Formula & Space group & System & Theory & Remark & Result & experiment \\
\hline
Y3TaO7 & C2221 & - & AM05 & doubtful: it includes the strain energy of another functional's geometry & enthalpy of formation -3.50 eV per atom & - \\
Ca4CSI2 & C2/m & - & PBE & without LO-TO splitting & highest optical phonon frequency at Γ 419 cm^-1 & - \\
CdBr$_{2}$ & - & 2D sheet, in the CdCl$_{2}$ lattice & HSE06@PBE & - & calculated minimum vertical band gap 4.421 eV & - \\
face-centered cubic Er & - & - & PBEsol & - & V/N 30.3 Å³/atom & Er (P63/mmc): volume = 30.50 Å³/atom (43 K, diffraction) \\
tetragonal IrO$_{2}$ & P4$_{2}$/mnm, no. 136 & - & PBE & - & mass density 11.32 g cm⁻³; mean nearest-neighbour distance 1.981 Å; a-axis length 4.540 Å; unit-cell parameter c 3.189 Å; avg. NN distance at the Ir site (6 neighbors) 2.003 Å & density = 11.7 g/cm³, a = 4.49, c = 3.14 Å (rutile) \\
tetragonal Hf$_{3}$GeO$_{8}$ & P$\bar{4}$m2, no. 115 & - & r2SCAN+SOC & - & calculated bandgap energy 1.67 eV & - \\
KLiTa2O6 & R3m & - & SevenNet-l3i5 (machine-learned potential) & without LO-TO splitting & highest optical phonon frequency at Γ 923 cm^-1 & - \\
HfSSe & - & 2D sheet, in-plane ε$_{xx}$ = ε$_{yy}$ = +1.6% & PBEsol & doubtful & ionization energy 5.94 eV & - \\
ZnNi$_{2}$O$_{4}$ spinel & - & treated as non-magnetic & PBE & doubtful & D(E) averaged from about 0.4 eV below to about 0.4 eV above E$_{F}$ 0.834 states/eV per atom & - \\
orthorhombic WTaSi & Cmcm, no. 63 & - & LDA & - & D(E) averaged from about 0.2 eV below to about 0.2 eV above E$_{F}$ 0.528 states/eV per atom & - \\
orthorhombic Li$_{2}$Ag$_{2}$Sn$_{2}$Sb$_{3}$As & Fmm2, no. 42 & biaxially strained by -2.4% in the (100) plane & PET-OMat-S (machine-learned potential) & - & V/N 26.5 Å³/atom & - \\
orthorhombic Fe$_{7}$Pt$_{8}$Mn & Cmmm, no. 65 & - & SevenNet-0 (machine-learned potential) & - & lowest zone-centre optic mode frequency (negative when imaginary) -43.43 cm^-1 & - \\
Cu2TaNbO6 & R3 & - & PBE & - & V/N 11.3 Å³/atom & - \\
orthorhombic CdZn$_{3}$ & Pmm2, no. 25 & uniaxial strain ∥ [010]: -1.6% & MACE-MPA-0 (machine-learned potential) & - & V/N 17.1 Å³/atom & - \\
tetragonal Ba$_{3}$Ca$_{3}$GaBiO$_{2}$ & P$\bar{4}$m2, no. 115 & - & LDA & doubtful & D(E) averaged from about 0.2 eV below to about 0.2 eV above E$_{F}$ 0.230 states/eV per atom & - \\
cubic Zr$_{3}$TaC$_{4}$ & Pm$\bar{3}$m, no. 221 & - & PBEsol & - & mass density 8.558 g cm⁻³; mean nearest-neighbour distance 2.302 Å; a-axis length 4.603 Å; avg. NN distance at the Zr site (6 neighbors) 2.302 Å & - \\
Hf3S5Se & - & sheet & HSE06 & - & ionization energy 6.69 eV & - \\
ScAl3B2N6 & P3m1 & - & PBE & - & V/N 9.7 Å³/atom & - \\
ThPtSn & F-43m & - & PBEsol & - & calculated minimum vertical band gap 0.785 eV & - \\
hexagonal Mo & P6$_{3}$/mmc, no. 194 & - & optB88-vdW & - & V/N 16.1 Å³/atom & Mo (Im-3m): volume = 15.58 Å³/atom (diffraction) \\
CdSnO2 & P4/mmm & - & RPBE & - & enthalpy of formation -0.86 eV per atom & - \\
monoclinic WMo$_{2}$ & C2/m, no. 12 & biaxially strained by -1% in the (001) plane & EAM (force field) & - & V/N 15.6 Å³/atom & - \\
scotlandite (PbSO$_{3}$) & - & biaxially strained by +1.5% in the (010) plane & PBEsol & - & hole conductivity effective mass (directional harmonic mean) 3.094 m_e; energy relative to the unstrained structure 1.796 meV per atom; mean in-plane stress σ$_{∥}$ (positive = tensile) 1.587 GPa & - \\
L10 NiFe & P4/mmm & started as P4/mmm & r²SCAN & doubtful: it includes the strain energy of another functional's geometry & energy difference ΔE with respect to the P4mm phase -31.91 meV per atom & - \\
cubic BaTiO$_{3}$ & Pm$\bar{3}$m, no. 221 & - & PBE+SOC & - & calculated minimum vertical band gap 1.765 eV & band gap = 3.41 eV (thermal gap from high-temperature equilibrium conductivity (above 600 C), conductivity minimum vs PO2) \\
orthorhombic MgSiN2 & Pna21 & +3.6% shear strain between [001] and [010] & PBEsol & - & mean nearest-neighbour distance 1.826 Å; shortest Mg nearest-neighbour distance 2.066 Å; longest Mg bond length in the first coordination shell 2.132 Å & - \\
orthorhombic Sc$_{3}$CoC$_{4}$ & Immm, no. 71 & biaxially strained by -1% in the (001) plane & PET-MAD-S 1.6 (machine-learned potential) & - & V/N 10.9 Å³/atom & unstrained Sc3CoC4 (Immm): volume = 11.11 Å³/atom (293 K, diffraction) \\
tetragonal Nb$_{2}$Mo$_{2}$GeSi$_{7}$ & P4mm, no. 99 & - & PET-MAD-S 1.6 (machine-learned potential) & - & G$_{Hill}$ 160.5 GPa; Hill-averaged Young's modulus 365.9 GPa; elastic constant C$_{11}$ 320.1 GPa; elastic constant C$_{12}$ 95.31 GPa; elastic constant C$_{13}$ 68.08 GPa; elastic constant C$_{33}$ 426.4 GPa & - \\
wurtzite AlP & P6$_{3}$mc, no. 186 & P = 1 GPa & HSE06@PBE & - & calculated minimum vertical band gap 3.267 eV & AlP (zincblende, F-43m) at ambient pressure: smallest direct gap = 3.63 eV (at zone centre, extrapolated to 0 K) \\
orthorhombic TiMoP & Pmn2$_{1}$, no. 31 & biaxially strained by +1.2% in the (001) plane & PBEsol & - & a-axis length 3.340 Å; lattice constant b 6.585 Å; unit-cell parameter c 7.751 Å; mass density 6.811 g cm⁻³; mean nearest-neighbour distance 2.445 Å; shortest Ti nearest-neighbour distance 2.405 Å & - \\
tetragonal La$_{2}$MnAlO$_{6}$ & P4/mmm, no. 123 & - & PBE & - & net magnetic moment μ 0.38 μB/atom & - \\
wurtzite SiGe & - & uniaxial strain ∥ [1$\bar{1}$00]: -2% & HSE06@PBE & - & calculated bandgap energy 0.73 eV & Si0.5Ge0.5 (alloy, amorphous): optical gap = 1.45 eV (film, hydrogenated a-Si,Ge:H, about 50 at.% Ge, glow discharge, Tauc plot) \\